1. ordered CuAl0.5Ga0.5Te2 (I-4): r2SCAN formation energy -0.4 eV/atom
2. sodium nickel oxide (NaNiO2) (P21/c), +1.5% shear strain between [100] and [010]: PBEsol+SOC net magnetic moment 0.2 μB/atom
3. tungsten diarsenide (WAs2) (P63/mmc): PBEsol bulk modulus 118 GPa
4. Cl6KLiPd (P312), -0.8% biaxial strain in the (11-20) plane: PBEsol lowest optical phonon at the zone centre (negative if imaginary) 36.82 cm⁻¹, mean electronic relative permittivity 3.615, long-wavelength refractive index (mean over directions) 1.901
5. KSeO2F (P21/m), -0.8% uniaxial strain along [100]: PBEsol calculated smallest direct gap 3.317 eV
6. Ti3C (Cmcm): r2SCAN formation energy -0.4 eV/atom
7. As4BeSn2Zn (I-4): r2SCAN formation energy -0.3 eV/atom
8. Ag2Al2GaNiTi3 (Amm2): HSE06 volume 16 Å³/atom
9. Li3NbO4 (I4/mmm): evGW0@PBEsol calculated band gap 3.2 eV
10. La2PtS (R-3m): PET-OMat-S (machine-learned potential) shear modulus (Hill average) 21.55 GPa, Young's modulus (Hill average) 58.02 GPa, elastic constant C11 91.34 GPa, elastic constant C12 42.80 GPa, elastic constant C13 50.15 GPa, elastic constant C33 97.98 GPa
11. AlCuGa2La (I-4m2), on the lattice of LaAgGa2Al: PBEsol density of states within about 0.2 eV of the Fermi level 0.267 states/eV per atom, Drude plasma energy (mean over directions) 3.954 eV, Drude plasma energy (in the basal plane) 4.279 eV, Drude plasma energy (along c) 3.209 eV, resistivity times mean free path, ρλ (mean over directions) 21.14 10⁻¹⁶ Ω m², resistivity times mean free path, ρλ (in the basal plane) 19.54 10⁻¹⁶ Ω m²
12. HfMgO6Y2 (R3): SevenNet-0 (machine-learned potential) formation energy -3.4 eV/atom
13. ordered Na0.75Li0.25H (Pm-3m): PBEsol mean electronic relative permittivity 3.422, long-wavelength refractive index (mean over directions) 1.850, birefringence (extraordinary less ordinary index) 0.000
14. ordered Sc0.5Al0.5N (P-4m2), at 4.5 GPa: SCAN volume 12 Å³/atom
15. GeIn2Ni3 (P6/mmm): MACE-MPA-0 (machine-learned potential) formation energy -0.2 eV/atom
16. Ga4SbPBi2 (I-4): PBEsol lowest optical phonon at the zone centre (negative if imaginary) 41.53 cm⁻¹
17. IrPt10Rh (C2/m), +3% biaxial strain in the (001) plane: HSE06 calculated band gap 0.0 eV
18. alpha-aluminum, -2.4% uniaxial strain along [111]: r2SCAN resistivity times mean free path, ρλ (in the basal plane) 5.238 10⁻¹⁶ Ω m², resistivity times mean free path, ρλ (along c) 5.817 10⁻¹⁶ Ω m²
19. PtRb2S2 (Immm): PBEsol volume 26 Å³/atom; vs experiment: volume 26.33 Å³/atom (diffraction)
20. Sn2TbZn (P4/nmm): PBEsol calculated band gap 0.0 eV
21. CCaSnY2 (P4/mmm): LDA (remark: without LO-TO splitting) highest zone-center phonon frequency 439 cm-1
22. AlPtSr2 (R3m), -2% uniaxial strain along [11-20]: MACE-MPA-0 (machine-learned potential) energy relative to the unstrained cell 1.215 meV/atom, uniaxial stress, positive in tension -0.555 GPa
23. ordered Mg0.75Cd0.25O (P-6m2): SevenNet-l3i5 (machine-learned potential) formation energy -2.2 eV/atom
24. ordered Mg0.75Hg0.25S0.5Se0.5 (R3m): r2SCAN (remark: without LO-TO splitting) highest zone-center phonon frequency 372 cm-1
25. AlCZr2 (R3m): TASK calculated band gap 0.0 eV
26. GaAsTe2 (R-3m): PBEsol lowest optical phonon at the zone centre (negative if imaginary) -60.24 cm⁻¹, reflectance at 589 nm 83.03 %, refractive index at 589 nm 2.139, extinction coefficient at 589 nm 6.370, refractive index at 193 nm 1.722, extinction coefficient at 193 nm 2.020
27. NaCl-type chromium monocarbide, -0.8% biaxial strain in the (110) plane: PBEsol net magnetic moment 0.3 μB/atom
28. CuInSn (P63mc): PBEsol density of states within about 0.2 eV of the Fermi level 0.424 states/eV per atom, Drude plasma energy (mean over directions) 7.553 eV, Drude plasma energy (in the basal plane) 7.676 eV, Drude plasma energy (along c) 7.300 eV, resistivity times mean free path, ρλ (mean over directions) 9.352 10⁻¹⁶ Ω m², resistivity times mean free path, ρλ (in the basal plane) 9.310 10⁻¹⁶ Ω m²
29. Cs5HBr4 (I4/m): PET-MAD-S 1.6 (machine-learned potential) shear modulus (Hill average) 5.44 GPa, Young's modulus (Hill average) 13.99 GPa, elastic constant C11 24.12 GPa, elastic constant C12 6.01 GPa, elastic constant C13 2.48 GPa, elastic constant C33 28.34 GPa
30. Sb2SnSe5 (P1): HSE06+D3(BJ) calculated smallest direct gap 1.903 eV
31. Ag2ZnSiSe4 (I-4): LDA lowest optical phonon at the zone centre (negative if imaginary) 23.51 cm⁻¹
32. WPt2Ni (I4/mmm): r2SCAN volume 14 Å³/atom